Calculated properties

| Formula | Space group | Case | Theory | Remark | Result | lab value |
|---|---|---|---|---|---|---|
| CrTl2AgCl6 | C2/m | neutral chlorine self-interstitial (Cl_{i}), 30-atom cell, from the pure elements | r2SCAN meta-GGA | - | formation enthalpy 1.0 eV | - |
| ZnCaBa | - | (110)-oriented film, about 11 Å thick, with Sr for the outermost Ba | HSE06 hybrid DFT | - | calculated E_gap 0.0 eV | - |
| Zn3PtCa3 | P-1 | copper at the platinum position (CuPt), 1 in 4 | DFT (PBEsol) | - | energy of substitution 1.7 eV | - |
| Ag3NaS2 | Fd-3m | - | r2SCANh | - | calculated largest spacing between adjacent energy levels near the Fermi level 1.905 eV; calculated electronic gap between occupied and empty levels 1.905 eV | - |
| CuGeSiP3 | Cm | (010) surface, 5.6 Å film | HSE06 hybrid DFT | - | calculated E_gap 0.0 eV | - |
| InY3Mg2 | P4/mmm | - | r2SCAN meta-GGA | - | average volume per atom 27 Å³ per atom | - |
| In2ZnPd3 | P4/mmm | copper at the palladium position (CuPd) (next to 4 In, 6 Pd and 4 Zn), 1 in 12 | r2SCAN meta-GGA | - | DOS near E_F (about ±0.4 eV) 0.333 states/eV per atom | - |
| SrZn2F6 | P-31m | (11-20) surface, 10.6 Å film | r2SCAN meta-GGA | - | calculated E_g (direct) 5.078 eV | - |
| TiSiSb | - | (100)-oriented film, about 9 Å thick (on the ordered crystal's own axes), with V for the outermost Ti | HSE06 hybrid DFT | - | net magnetic moment μ 0.3 μB/atom | - |
| Sc2PAs | R-3m | - | TM | - | DOS near E_F (about ±0.4 eV) 0.140 states/eV per atom | - |
| PdAu3In | Cmcm | (110) surface, 8.0 Å film | r2SCAN+SOC | - | workfunction 4.8 eV | - |
| HgCdS2 | Pna2_1 | (1 0 0) face, 3.6 Å film | HSE06 hybrid DFT | - | calculated E_g (direct) 2.292 eV | - |
| Mg8SiSn3 | Pm-3m | - | HISS | - | calculated E_g (direct) 0.501 eV | - |
| Zr2Br3Cl3 | P-62m | neutral zirconium on the bromine site (ZrBr), 24-atom cell | r2SCAN+D3(BJ) | - | average outward relaxation of the first-neighbor shell around the defect -0.473 Å; max. displacement of host atoms 0.795 Å | - |
| In6ScY | P4/mmm | - | DFT (PBEsol) | - | DOS near E_F (about ±0.4 eV) 0.425 states/eV per atom | - |
| LaSrSi4 | I-4m2 | (1 0 0) face, 8.7 Å film | r2SCAN meta-GGA | - | DOS near E_F (about ±0.2 eV) 0.446 states/eV per atom | - |
| NiMgO2 | Pmmm | copper at the nickel position (CuNi), 1 in 8 | revPBE0 | doubtful | calculated largest spacing between adjacent energy levels near the Fermi level 3.303 eV; calculated electronic gap between occupied and empty levels 3.303 eV | - |
| Rh4Zr3Mg | R-3m | - | r2SCAN+D3(BJ)-ATM | - | formation energy per atom -0.8 eV per atom | - |
| AlIn2PAs2 | I-4m2 | - | TPSS | doubtful: it includes the strain energy of another functional's geometry | formation energy per atom -0.3 eV per atom | - |
| CuSr2O3 | Immm | - | r2SCAN meta-GGA | - | average volume per atom 15 Å³ per atom | volume 14.54 Å³/atom (diffraction) |
| Sc8As4S3 | C2/m | zirconium at the scandium position (ZrSc) (next to 2 As and 3 S), 1 in 16 | vdW-DF2 | - | DOS near E_F (about ±0.4 eV) 0.463 states/eV per atom | - |
| AlNiCa | Pbcm | (0 1 0) face, 7.5 Å film | DFT (PBEsol) | - | E_surf 1.5 J/m2 | - |
| Sn2PdLa8 | C2/m | - | r2SCAN meta-GGA | doubtful: it relaxed to a cell whose proportions differ from the given one's by over 8% | elastic-constant Debye temperature T_D 142.4 K | - |
| IrRhNi2Al4 | P4/mmm | (110) surface, 4.1 Å film | DFT (PBEsol) | - | E_surf 2.0 J/m2 | - |